DFT results

Within DFT (PBEsol), ZrRu₂Si₂ [I4/mmm, tetragonal] is found to have an electron-phonon-coupling-weighted log-average phonon energy of 13.7 meV, a λL (clean limit) of 47 nm, a clean-limit coherence length of 1759 nm and a λ⟨ω²⟩ of 161 meV². Within r2SCAN meta-GGA, WAl₅ [P6₃22, hexagonal] is found to have a ħω_p (r²SCAN) of 4.04 eV, a ρ(300 K) for 8 nm × 8 nm wire from r2SCAN of 34.9 uOhm cm, an electrical resistivity due to phonon scattering at 77 K, calculated with Ziman's formula and the r2SCAN functional of 1.08 uOhm cm, a temperature coefficient of resistivity (TCR) due to electron-phonon scattering at 300 K, calculated with r2SCAN of 0.406 % per K, a Drude momentum relaxation time at T = 300 K calculated with r²SCAN of 27.9 fs and a resistivity anisotropy ρ_max/ρ_min (r2SCAN) of 1.43. NaScO₂ [Cmme, orthorhombic] was studied in r2SCAN+rVV10, where its average volume per atom equals 11.3 Å3/atom. Experimentally, NaScO2 (R-3m) has a volume of 11.77 Å³/atom (diffraction). Within r2SCAN meta-GGA, IrAsS [Pca2₁, orthorhombic] is found to have a ΔEf of -0.70 eV/atom. Within r2SCAN meta-GGA, zinc blende AlSb (remark: without LO-TO splitting) is found to have a highest-frequency Γ mode without LO–TO splitting of 314 1/cm. Measurements on it find a highest zone-centre phonon of 319 cm⁻¹ (infrared reststrahlen reflectivity). Within r2SCAN+rVV10, WSe₂ [C2/m, monoclinic] is found to have a ΔEf of -0.52 eV/atom. When WSe2 (P63/mmc) is measured, the formation enthalpy is -190.2 kJ/mol (298.15 K, third-law evaluation of vapour pressures at 1173-1423 K, uncertainty 10 kJ/mol, Knudsen effusion). Within r2SCAN meta-GGA, NaAlTe₂ [Pna2₁, orthorhombic] is found to have a computed E_gap of 2.94 eV. CdSb₂S₃Br₂ [C2/m, monoclinic] was studied in r2SCAN+D4, where its ΔEf equals -0.60 eV/atom. Within r2SCAN+rVV10, Ba₂AsCl [R-3m, rhombohedral] is found to have an average volume per atom of 35.9 Å3/atom. Within r2SCAN+rVV10, Ca₃SnTe₄ [I4/mmm, tetragonal] is found to have a computed EP at the smallest direct gap of 8.61 eV. tetragonal TaO(PO₄) was studied in G₀W₀@r2SCAN (with r2SCAN's spin-orbit coupling added), where its computed direct bandgap Eg,dir (G0W0 with SOC) equals 6.82 eV and its computed Eg,dir − Eg (G0W0+SOC) equals 0.49 eV. KNa₂MgP [P4/nmm, tetragonal] was studied in r2SCAN+rVV10, where its density ρ equals 1.56 g cm⁻³, its energy relative to competing phases equals 41 meV atom⁻¹, its atomisation energy per atom equals 2.16 eV/atom and its DOS at the Fermi level equals 0.18 per eV per atom. InPO₄ [I4₁/amd, tetragonal] was studied in HSE06 hybrid DFT, where its computed smallest direct band-gap energy Eg,dir equals 5.15 eV, its density ρ equals 5.27 g cm⁻³ and its energy relative to competing phases equals 58 meV atom⁻¹. In experiments on InPO4 (Cmcm), the density is 4.9 g/cm³. LiMg₂Sb [Fm-3m, cubic] was studied in r2SCAN meta-GGA, where its minimum plasma energy over polarizations equals 6.21 eV, its α_sol (flat surface) equals 22 %, its negative of the ratio of the real to the imaginary part of the permittivity at 250 nm equals 1.75, its reflectance at 250 nm equals 70 %, its visible light transmittance of a film 10 nm thick equals 36 % and its reflectance contrast between polarisations at 250 nm equals 0 points. Within r2SCAN meta-GGA, Lu₅Pt₃ [P6₃/mcm, hexagonal] is found to have a current spin polarization (I_maj − I_min)/(I_maj + I_min) of 0.0 %, a minimum directional plasma frequency of 2.48 eV, an intraband plasma frequency maximised over crystal directions of 3.45 eV, a resistivity × mean free path (ρλ) of 18.9 10⁻¹⁶ Ω m², a resistivity–mean free path product along the most favorable axis of 13.1 10⁻¹⁶ Ω m² and a highest ρλ among the transport axes of 24.3 10⁻¹⁶ Ω m². monoclinic NaSbS₂ was studied in r2SCAN+rVV10, where its density ρ equals 3.67 g cm⁻³, its energy relative to competing phases equals -59 meV atom⁻¹ and its atomisation energy per atom equals 3.33 eV/atom. In the lab, NaSbS2 (β, NaCl type, high-temperature modification, Fm-3m) shows a density of 3.6 g/cm³ (X-ray density).